We ran r2SCAN+rVV10 on La₄C₉ (space group R3c) and found that its calculated min. direct gap is 0.72 eV. We ran BEEF-vdW, on RPBE's structures on the Sc₂BiSb(101̄4) surface (space group R3̄m) (slab: large) and found that its O adsorption energy (BEEF-vdW) is -0.87 eV. When ordered SrTe₀.₅S₀.₅ (space group R3̄m) is calculated with r2SCANh, the calculated min. direct gap is 3.24 eV, the mass density is 4.31 g/cm^3 and the energy above the lowest-energy combination of other phases is 44 meV per atom. When AlRh₂S₄ (space group C2/m) is calculated with r2SCAN+rVV10, the bulk modulus B_0 is 134 GPa. We ran r2SCAN on the Pd₈InB(101̄1) surface (space group R3̄) and found that its specific surface energy is 1.61 J m⁻². When lead hafnate (PbHfO₃) (space group Pnma) is calculated with PBEsol, the volume is 13.7 A^3/atom. Measurements on PbHfO3 (Pbam) find a volume of 13.97 Å³/atom (diffraction). We ran r2SCAN+rVV10 on ordered Ga₀.₂Al₀.₈Sb (space group Cmc2₁) and found that its mass density is 4.50 g/cm^3, its energy above the lowest-energy combination of other phases is 10 meV per atom and its crystal binding energy relative to isolated atoms is 3.42 eV atom⁻¹. When Tl₂OsO₅ (space group Pnma) is calculated with HSE06, the calculated min. direct gap is 1.82 eV.